Simulation summary

r²SCAN gives NiBi4(1 0 0) [#125] (9.7 Å thick film) a calculated band-gap energy of 0.00 eV.
HSE gives CaCl2-type PtO2 a calculated band-gap energy of 2.05 eV. In the lab, PtO2 (P-3m1) shows a band gap of 1.3 eV (film, optical).
HSE predicts that HfPd4In3(1 0 0) [#139] (11.6 Å thick film) has a calculated band-gap energy of 0.00 eV.
HISS predicts that the (100) surface of LaRhGa3 [I4mm] (8.6 Å film) has a calculated band-gap energy of 0.00 eV.